First-principles data

rVV10 run on C4H5PO4S [P-1, no. 2] (remark: doubtful) finished: mean electron mass = 4.92 m_e
DFT (LDA) run on MnCu4In [F-43m], spins parallel finished: calculated band gap = 0.00 eV
rVV10 run on orthorhombic benzene (C6H6), +1.5% biaxial strain in the (010) plane finished: hole mass (harmonic mean over directions) = 2.341 m_e, energy relative to the unstrained cell = 0.161 meV/atom, mean in-plane stress, positive in tension = 0.175 GPa
vdW-DF3-opt1 run on YSc2As3 [I4/mmm, no. 139] finished: calculated band gap = 0.00 eV
rev-vdW-DF2 run on Sc2CF2 [R-3m, no. 166], +2.25% shear strain between [11-20] and [0001] finished: energy relative to the unstrained cell = 0.224 meV/atom, shear stress = 0.210 GPa
DFT-PBEsol run on ordered Si0.5Sn0.5 [P63mc, no. 186] finished: elastic constant C44 = 30.65 GPa, Poisson's ratio (Hill average) = 0.244, Vickers hardness (empirical estimate) = 5.809 GPa, longitudinal speed of sound in a polycrystal = 5.004 km/s, transverse speed of sound in a polycrystal = 2.912 km/s, elastic Debye temperature = 321.1 K
DFT (r2SCAN) run on MgSiO3 [P21/c], +1% biaxial strain in the (100) plane finished: lattice constant a = 18.18 Å, lattice constant b = 8.909 Å, lattice constant c = 5.233 Å, density = 3.146 g/cm³, mean distance to the nearest neighbour = 1.694 Å, shortest distance from Si to its first shell of neighbours = 1.587 Å; vs expt.: unstrained MgSiO3 (enstatite, Pbca): density = 3.2 g/cm³ (298 K)
HSE06+D3 run on C6H4N2O4 [P21/c, no. 14], at 4.5 GPa finished: longest distance from O to its first shell of neighbours = 1.222 Å, change in volume = -15.90 %
DFT-PBEsol run on Cd2Zn4S5Te [P3, no. 143], -4.5% biaxial strain in the (0001) plane finished: volume = 20.9 Å³/atom
hybrid DFT (HSE06) run on Hf2ZrCrN4 [Pmmm, no. 47] finished: net moment = 0.38 μB/atom
optPBE-vdW run on Ag2Cu7 [Immm, no. 71] finished: density of states within about 0.2 eV of the Fermi level = 0.266 states/eV per atom
r2SCAN0 run on BeZn3TeS3 [Imm2], Cm order with 42% unlike pairs (remark: doubtful: it includes the strain energy of another functional's geometry) finished: energy relative to the R3m order = 10.24 meV/atom
DFT-PBEsol run on Mn2P [P63/mmc] (remark: doubtful: it relaxed to a cell whose proportions differ from the given one's by over 8%) finished: lowest optical phonon at the zone centre (negative if imaginary) = 119.7 cm⁻¹
LAK run on zinc-blende mercury telluride, -1% biaxial strain in the (110) plane finished: energy relative to the unstrained cell = 1.425 meV/atom, mean in-plane stress, positive in tension = -0.597 GPa
DFT (r2SCAN) run on Hf2Ni4ZnGa [P-3m1, no. 164], -1.6% uniaxial strain along [1-100] finished: reflectance at 589 nm = 47.66 %, refractive index at 589 nm = 2.650, extinction coefficient at 589 nm = 2.633, refractive index at 193 nm = 1.464, extinction coefficient at 193 nm = 2.256
hybrid DFT (HSE06) run on neptunium trifluoride (NpF3) [P63/m, no. 176] finished: volume = 16.2 Å³/atom
MACE-MPA-0 (machine-learned potential) run on Mn2FePtNi2 [P4mm, no. 99] (remark: without LO-TO splitting) finished: top optical phonon = 248 cm-1
DFT-PBEsol run on VNiBi [P63/mmc, no. 194] (remark: not the ground state) finished: volume = 15.8 Å³/atom
rev-vdW-DF2 run on VSn2S2Te2Se2 [C2/m, no. 12] finished: volume = 25.2 Å³/atom
mBEEF run on C14 Laves phase TaCo2, +1% biaxial strain in the (0001) plane, other dimensions held finished: calculated band gap = 0.00 eV
DFT-PBEsol run on Sc5Ag4Cd [P4/mmm, no. 123], on the lattice of Sc5Ag4In finished: density of states within about 0.2 eV of the Fermi level = 0.901 states/eV per atom
PET-OMat-S (machine-learned potential) run on yttrium dicarbide (YC2) [C2/m, no. 12] finished: energy of formation = -0.33 eV/atom; vs expt.: YC2 (tetragonal, I4/mmm): formation enthalpy = -113 kJ/mol, or -0.3904 eV/atom (298 K)
AM05 run on LaTiNi2Ge2 [P-3m1], +2% biaxial strain in the (0001) plane finished: density of states within about 0.2 eV of the Fermi level = 0.698 states/eV per atom
r2SCAN+D4 run on C12H12Br2Cl2CuN2 [P-1] finished: net moment = 0.03 μB/atom
SevenNet-0+D3(BJ) (machine-learned potential) run on BaSrCuAsO [Pm, no. 6], Pm order with 64% unlike pairs finished: volume = 22.5 Å³/atom
HSE06+D3(BJ) run on CClN [I4mm, no. 107] (remark: doubtful) finished: hole mass (harmonic mean over directions) = 1.613 m_e
hybrid DFT (HSE06) run on CdMgSeTe [R3m] finished: calculated smallest direct gap = 1.820 eV, hole mass (harmonic mean over directions) = 0.314 m_e
hybrid DFT (HSE06) run on NaNbO3 [P4mm] finished: volume = 12.3 Å³/atom; vs expt.: NaNbO3 (Pbcm): volume = 11.89 Å³/atom (diffraction)
MS0 run on GeSi6C [Amm2] finished: reflectance at 589 nm = 31.66 %, refractive index at 589 nm = 3.569, extinction coefficient at 589 nm = 0.119, refractive index at 193 nm = 1.561, extinction coefficient at 193 nm = 2.959
PET-OMat-S (machine-learned potential) run on KAlSTe [I212121, no. 24] finished: shear modulus (Hill average) = 10.60 GPa, Young's modulus (Hill average) = 27.74 GPa, Poisson's ratio (Hill average) = 0.308, longitudinal speed of sound in a polycrystal = 3.605 km/s, transverse speed of sound in a polycrystal = 1.899 km/s, elastic Debye temperature = 199.4 K
DFT-PBEsol run on SrPdIn3Ga [Cm, no. 8], -1% uniaxial strain along [010] finished: density of states within about 0.4 eV of the Fermi level = 0.383 states/eV per atom, energy relative to the unstrained cell = 0.629 meV/atom, uniaxial stress, positive in tension = -0.807 GPa
MS1 run on W2Co3Ag3 [Amm2, no. 38], at 7.5 GPa finished: density of states within about 0.2 eV of the Fermi level = 0.929 states/eV per atom